Computed values

crystal	space group	case	measured	method	result
PdTe4	Pmna	-	-	r2SCAN+rVV10	volume 28.1 Å³/atom
tetragonal Sr4AgHgSnSb	P4/mmm, tetragonal	-	-	r²SCAN	density 5.87 g/cm³; energy above competing phases 50 meV/atom; cohesive energy 2.81 eV/atom; states at Fermi level 0.03 per eV per atom
monoclinic K4Ag2InAlAs4	C2/m, monoclinic	temperature: 300	-	Boltzmann equation in PET-MAD, on a structure that the potential relaxed and DFT didn't	share of the lattice thermal conductivity that is tunnelling between modes at 300 K by the Boltzmann equation in a learned potential 27.00 %; share of the heat-carrying phonons' scattering that is by four-phonon collisions at 300 K by the Boltzmann equation in a learned potential 14.0 %; free path beyond which half of the heat is carried at 300 K by the Boltzmann equation in a learned potential 14.4 nm; lattice thermal conductivity along a at 300 K by the Boltzmann equation in a learned potential 0.51 W/(m K); lattice thermal conductivity along b at 300 K by the Boltzmann equation in a learned potential 0.87 W/(m K); lattice thermal conductivity along c at 300 K by the Boltzmann equation in a learned potential 0.51 W/(m K)
trigonal Ti4P3S	P-3m1, trigonal	spin-orbit: if heavy	-	anisotropic Eliashberg theory in r2SCAN	superconducting temperature by anisotropic Eliashberg theory in r2SCAN, with any correction for spin-orbit coupling 0.0 K
Mg2RuPdIn2	P42/nnm	-	-	r²SCAN	net moment 0.00 μB/atom
tetragonal La3Mg2	I4/mmm, tetragonal	-	-	r²SCAN	density 4.67 g/cm³; energy above competing phases 11 meV/atom; cohesive energy 3.14 eV/atom; states at Fermi level 1.13 per eV per atom
monoclinic LiCu3Ti2O6	C2/m, monoclinic	-	-	Meep, on r2SCAN+U with the gap of HSE06	wire-grid extinction ratio at 193 nm 31.0 dB; wire-grid transmittance at 193 nm 28 %
3R-CuRhO2	-	gap: HSE06, wavelength: 193, period: 100, width: 30, height: 150	-	r2SCAN with the gap of HSE06, with independent particles	film's refractive index n at 193 nm 1.24; film's extinction coefficient k at 193 nm 1.56
monoclinic Ba2Hf2(O2)F10	C2/m, monoclinic	-	-	r2SCAN+rVV10	calculated band gap 4.29 eV
MgAl2TiO6	R3	-	-	r2SCAN+U, quasi-harmonic to first order	mean linear thermal expansion at 300 K by r2SCAN+U 6.9 10⁻⁶/K; mean linear thermal expansion from 300 to 1000 K by r2SCAN+U 8.8 10⁻⁶/K; mean Grüneisen parameter at 300 K by r2SCAN+U 1.42; thermal pressure coefficient at 300 K by r2SCAN+U 4.33 MPa/K
Zr2CI2	P-3m1	-	-	r2SCAN+D4	exfoliation energy 14.5 meV/Å²
Na2PdC2	P-3m1	-	-	vdW-DF-cx	density 3.21 g/cm³
ThPdSn	F-43m	temperature: 300	-	Boltzmann equation in r2SCAN	mean lattice thermal conductivity in r2SCAN at 300 K 4.82 W/(m K); lattice thermal conductivity in its worst direction at 300 K by the Boltzmann equation in r2SCAN 4.82 W/(m K); ratio of the best direction's lattice thermal conductivity to the worst's at 300 K by the Boltzmann equation in r2SCAN 1.00; mean width of the phonons, as a share of their frequency, at 300 K by the Boltzmann equation in r2SCAN 1.20 %; share of the lattice thermal conductivity that is tunnelling between modes at 300 K by the Boltzmann equation in r2SCAN 1.00 %
Mo2O	I41/amd	-	-	r²SCAN	root-mean-square Fermi velocity 4.26 10⁵ m/s; plasma frequency along a 5.25 eV; plasma frequency along b 5.25 eV; plasma frequency along c 3.86 eV
tetragonal TaGeAs	P4/nmm, tetragonal	gap: HSE06	-	Meep, on r2SCAN	mask's difference in best focus between two pitches 9.9 nm; contrast of the mask's dense lines 90.9 %
monoclinic RbCdAlTe3	C2/c, monoclinic	temperature: 300	-	Boltzmann equation in PET-MAD, on a structure that the potential relaxed and DFT didn't	mean lattice thermal conductivity at 300 K by the Boltzmann equation in a learned potential 0.30 W/(m K); lattice thermal conductivity in its best direction at 300 K by the Boltzmann equation in a learned potential 0.37 W/(m K); lattice thermal conductivity in its worst direction at 300 K by the Boltzmann equation in a learned potential 0.17 W/(m K); ratio of the best direction's lattice thermal conductivity to the worst's at 300 K by the Boltzmann equation in a learned potential 2.21; mean lattice thermal conductivity with one isotope of each element at 300 K by the Boltzmann equation in a learned potential 0.30 W/(m K); mean width of the phonons, as a share of their frequency, at 300 K by the Boltzmann equation in a learned potential 6.38 %
monoclinic ScIrSe3	P21/c, monoclinic	NM calculation	-	r²SCAN	calculated least direct gap 0.83 eV
HfZnAl2	P4/mmm	(212) surface	-	r²SCAN	surface energy 1.82 J/m2
Nd3Ni2TaO9	P21/c	-	-	r2SCAN+U	bulk modulus 165 GPa
wurtzite cadmium telluride	P63mc, hexagonal	temperature: 300	CdTe (F-43m): thermal conductivity = 7.5 W/(m K) (300 K)	r²SCAN	lattice thermal conductivity along c at 300 K by the Boltzmann equation in r2SCAN 5.09 W/(m K)
hexagonal Ca3Mg6Ge2Si3	P63/m, hexagonal	-	-	r²SCAN	density 2.69 g/cm³; energy above competing phases 50 meV/atom; cohesive energy 3.14 eV/atom
monoclinic As2TeS2	C2, monoclinic	-	-	r2SCAN+rVV10	energy of formation -0.11 eV/atom
hexagonal Cs3LiZnGaSb3	P-6, hexagonal	-	-	HSE06+D3	energy of formation -0.51 eV/atom
tetragonal MgAs4	P41212, tetragonal	temperature: 300, bands: hse06, carriers: holes, doping: 19	-	r2SCAN's bands fitted to HSE06's (with spin-orbit coupling)	band gap of the bands used, in HSE06 with spin-orbit coupling 1.45 eV